* RhAuPb4 [I422], (100) surface, 10.4 Å film: LDA WF 3.96 eV
* NiPdGeSi(010) surface [Pmc2_1, #26], 6.1 Å thick film: PBEsol WF 4.28 eV
* Te11Se [C2], (001) surface, 17.7 Å film: revPBE WF 3.81 eV
* hcp zinc(10-10) surface [P6_3/mmc, #194], 9.1 Å thick film: PBE+D4 WF 4.28 eV [observed: Zn (P63/mmc): work function 4.31 eV (293 K, photoelectric threshold)]
* dicopper antimonide, film, in (001) orientation,, thickness: approx. 12 Å: r²SCAN WF 4.67 eV
* ordered InAlSe1.5Te1.5, Te_In× defect (5-fold site) in a sheet, cell size N_atoms = 20: HSEsol (remark: doubtful) WF 5.18 eV
* titanium monosilicide, film, in (100) orientation,, approx. thickness 10 Å, Al instead of the outermost Si: PBEsol WF 3.38 eV
* 3R graphite (carbon), 2D form, 4-layer-thick film: LDA (remark: doubtful) WF 4.58 eV [observed: C (graphene, P63/mmc): work function 4.39 eV (monolayer, threshold X-PEEM)]
* MoReS2Te2 [Imm2], (110) surface, 5.0 Å film: r²SCAN WF 4.78 eV
* SnVS4, 2D form: PBEsol WF 5.92 eV
* C54 titanium digermanide(001) surface [Fddd, #70], 10.9 Å thick film: LDA WF 4.38 eV
* W3NbS8 [Cm, #8], 2D form, 2-layer-thick film: r²SCAN+D3(BJ) WF 5.97 eV
* nickel monoaluminide(10-10) surface [R-3m, #166], 5.5 Å thick film: PBEsol WF 4.41 eV [observed: NiAl (CsCl structure (B2), Pm-3m): work function 4.81 eV ((110) face, photoemission low-energy cutoff)]
* Co2Pd(10-10) surface [P-3m1, #164], 11.4 Å thick film: PBE WF 4.74 eV
* GaCu2Sr(11-20) surface [R-3m, #166], 8.5 Å thick film: r²SCAN WF 3.62 eV
* NiCr3Sb4(10-10) surface [P-3m1, #164], 10.3 Å thick film: LDA WF 4.81 eV